Calculated properties

We ran LDA on TiMo3Se8 in Imm2 and found that its electronic density of states near the Fermi level (within about 0.4 eV) is 0.377 states/eV per atom.
We ran PBE on Cs2MoNaF6 in Fm-3m (-2.4% biaxial strain in the (111) plane) and found that its total magnetic moment per atom is 0.30 μ_B/atom.
We ran PBEsol on copper (Cu) and found that its electronic density of states near the Fermi level (within about 0.2 eV) is 0.311 states/eV per atom and its mean magnitude of the group velocity on the Fermi surface is 10.67 10⁵ m/s.
When FeCoPdMn in Pmmm is calculated with SevenNet-l3i5 (machine-learned potential) (remark: doubtful: it relaxed to a cell whose proportions differ from the given one's by over 8%; without LO-TO splitting), the ω_max(Γ) is 257 cm⁻¹.
We ran RPBE on MnFe2Ni9 in P4/mmm and found that its electronic density of states near the Fermi level (within about 0.4 eV) is 0.753 states/eV per atom, its spin polarization near the Fermi level is -38.06 % and its maximum spin magnetic moment on a single atom is 3.174 Bohr magnetons.
We ran optB88-vdW on InGaAsSb in R3m and found that its density of states at the Fermi level is 0.115 states/eV per atom.
When ordered Hf0.5Zr0.5S2 in P3m1 is calculated with PET-OMat-S+D3(BJ) (machine-learned potential), the elastic constant C44 is 10.46 GPa and the Poisson's ratio (Voigt–Reuss–Hill average) is 0.240.
When ordered Hf0.5Ti0.5O2 in P-4m2 (at 10 GPa) is calculated with PBE, the cell parameter a is 3.459 Å, the unit cell dimension c is 5.076 Å, the mass per unit volume is 7.939 g cm⁻³, the average nearest-neighbor distance is 1.979 Å, the smallest first-neighbour distance of hafnium is 2.003 Å and the largest Hf–ligand distance in the first coordination shell is 2.003 Å. Measurements on Hf0.5Ti0.5O2 (Pbcn) at ambient pressure find a density of 7.21 g/cm³.
We ran HSE06 on a sheet of GeGa2Se4 and found that its calculated Eg is 0.00 eV.
We ran PBE0@PBE on Ba3ZrSn2O9 in P-3m1 and found that its calculated Eg is 5.34 eV.
We ran GFN1-xTB (tight binding) on InAl2BP4 in P3m1 and found that its mean atomic volume is 20.3 Å³/atom.
When BAl2N3 in P3m1 is calculated with r2SCAN, the minimum optical phonon frequency ω_min at the Γ point (imaginary modes negative) is 188.1 cm⁻¹ and the mean electronic dielectric constant ε∞ is 4.491.
When HfVO4 in P-4m2 is calculated with LAK, the maximum spin magnetic moment on a single atom is 1.096 Bohr magnetons.
We ran PBE on In2CN in R-3m and found that its electronic density of states near the Fermi level (within about 0.2 eV) is 0.362 states/eV per atom.
When TaW2MoS8 in Pmm2 is calculated with rev-vdW-DF2, the electronic density of states near the Fermi level (within about 0.4 eV) is 0.216 states/eV per atom.
When Cd4SSe3 in Pmmm is calculated with r²SCAN+rVV10 (remark: doubtful: so small a gap may close between the k-points), the calculated Eg is 0.04 eV.
We ran MACE-MPA-0 (machine-learned potential) on Sc5AlN6 in P2/m (-3% uniaxial strain along [001], other dimensions held) and found that its strain energy Es is 14.14 meV per atom and its axial stress under uniaxial loading (tensile positive) is -13.92 GPa.
We ran vdW-DF-cx on ordered Cd0.5Zn0.5P2 in F222 and found that its mean atomic volume is 20.4 Å³/atom.
We ran PBEsol on CoNiAl in F-43m (on the lattice of CoCuAl) and found that its total magnetic moment per atom is 0.54 μ_B/atom.
We ran PET-OMAD-S (machine-learned potential) on Y2Sc2InN5 in I4/mmm and found that its bulk modulus B0 is 175 GPa.
We ran PBEsol on ordered Mg0.375Zn0.625Te in Pmm2 (Pmm2 order with 25% unlike pairs) and found that its mean atomic volume is 29.9 Å³/atom.
We ran LDA on TaV5C4Si2 in P-3m1 and found that its mean atomic volume is 10.6 Å³/atom.
We ran PBE0@PBE on ZrMoO5 in Pm (-2% biaxial strain in the (010) plane) and found that its calculated minimum direct band gap is 3.049 eV.
When ordered InSe0.5S0.5 in Cm is calculated with PET-OMat-S+D3(BJ) (machine-learned potential), the mean atomic volume is 27.8 Å³/atom.
We ran HSE06@PBE on double perovskite cesium sodium yttrium chloride and found that its calculated minimum direct band gap is 6.738 eV.
We ran LDA on La3Ni2B2N3 in I4/mmm (+2.4% biaxial strain in the (001) plane) and found that its electronic density of states near the Fermi level (within about 0.2 eV) is 0.335 states/eV per atom, its strain energy Es is 12.94 meV per atom and its mean in-plane stress σ∥ (positive = tensile) is 6.315 GPa.
When 4H-zinc sulfide (-1.6% biaxial strain in the (0001) plane) is calculated with HSE06@PBE, the calculated minimum direct band gap is 3.458 eV. When unstrained ZnS (4H, P63mc) is measured, the band gap is 3.85 eV.
When carbon (C) in Ia-3 is calculated with LDA, the mean atomic volume is 5.4 Å³/atom. As measured, C (Fd-3m) has a volume of 5.67 Å³/atom (323 K, diffraction).
We ran r2SCAN on SnSi3O8 in P1 and found that its mean atomic volume is 18.9 Å³/atom.
We ran r2SCAN on MgCdCr3O8 in P63mc and found that its maximum spin magnetic moment on a single atom is 2.240 Bohr magnetons.
When iron phosphorus trisulfide (FePS3) in C2/m (+2.25% biaxial strain in the (001) plane, other dimensions held) is calculated with HSEsol, the maximum spin magnetic moment on a single atom is 3.585 Bohr magnetons. Experimentally, unstrained FePS3 (monoclinic layered, C2/m) has an ordered moment of 4.52 μB (single crystal, for Fe, 2 K, single-crystal neutron diffraction).
We ran PBEsol on CaMnAsBr in Pmm2 (remark: not the ground state) and found that its mass per unit volume is 4.415 g cm⁻³, its average nearest-neighbor distance is 2.680 Å, its cell parameter a is 4.185 Å, its b-axis length is 5.349 Å, its unit cell dimension c is 4.198 Å and its mean Mn-site bond distance (CN = 6) is 2.870 Å.